[RPBE] W(110) under 1.5% of biaxial compression: work function = 4.74 eV
[RPBE] iridium (111) surface with a quarter of its top-layer atoms replaced by silicon (remark: the added element's arrangement is assumed): work function = 5.14 eV
[LDA on rescaled PBEsol geometries] cubic copper (Fm-3m, #225), (3 -1 1) surface, non-reconstructed, misoriented from the (100) plane (remark: not checked against measurements): work function = 4.79 eV
[RPBE//rev-vdW-DF2] orthorhombic iridium monosilicide (Pnma, #62), (1 1 0) surface plane, outer planes as cut: Si/Ir2/Si/Si at depths of 0.0/0.5/1.0/1.4 Å, axes: 5.6 × 3.3 × 6.3 Å (remark: not checked against measurements): work function = 4.73 eV [measured: IrSi (Pnma): work function 5.08 eV (photoemission in UHV)]
[LDA on rescaled PBEsol geometries] hexagonal ruthenium (P63/mmc, #194), (0 1 -1 12) surface, non-reconstructed, misoriented from the (0001) plane (remark: not checked against measurements): work function = 5.18 eV
[rev-vdW-DF2] Ni2Si (Pnma), (110) surface, outer planes as cut: Ni/Ni/Ni/Ni at depths of 0.0/0.4/0.6/1.0 Å, axes: 5.0 × 3.7 × 7.0 Å (remark: not checked against measurements): work function = 4.84 eV [measured: Ni2Si (Pnma): work function 4.9 eV]
[RPBE//rev-vdW-DF2] ZrSi2 (Cmcm), (110) surface, outer planes as cut: Si/Si/Si/Si at depths of 0.0/0.7/1.1/1.8 Å, axes: 3.7 × 14.8 × 3.7 Å (remark: not checked against measurements): work function = 4.76 eV [measured: ZrSi2 (Cmcm): work function 3.9 eV (approximate mid-value of reported values)]
[RPBE//rev-vdW-DF2] RhSi (Pnma), (201) surface, outer planes as cut: Si/Si/Rh/RhSi at depths of 0.0/0.4/0.7/1.0 Å, axes: 5.6 × 3.1 × 6.4 Å (remark: not checked against measurements): work function = 4.76 eV
[PBEsol] cubic titanium nitride (Fm-3m, #225), (9 -1 1) surface, miscut from (100), not reconstructed, second most favorable edge in PBEsol at the middle of the chemical potential range, most undercoordinated atom Ti with 3 neighbors, 0.5 N atoms per period short of the bulk-plus-terrace count (remark: not checked against measurements): work function = 3.17 eV
[RPBE on rescaled PBEsol geometries] cubic ruthenium aluminide (Pm-3m, #221), (3 -1 1) surface, unreconstructed, vicinal to Al-ended (100), third lowest-energy edge termination in PBEsol at midway chemical potentials, whose least coordinated atom is Al with 7 neighbours, with 1 fewer Al atom per period than the crystal and its terraces would have (remark: not checked against measurements): work function = 4.14 eV
[rev-vdW-DF2] orthorhombic titanium monosilicide (Pnma, #62), (2 0 1) surface plane, outer planes as cut: TiSi/Si/Si/TiSi at depths of 0.0/0.6/0.9/1.5 Å, axes: 6.5 × 3.6 × 5.0 Å (remark: not checked against measurements): work function = 4.21 eV
[RPBE on rescaled PBEsol geometries] cubic molybdenum (Im-3m, #229), (7 3 4) surface plane, non-reconstructed, misoriented from the (211) plane (remark: not checked against measurements): work function = 3.95 eV [measured: Mo (Im-3m): work function 4.55 eV (zero-temperature intercept of linear fit in T)]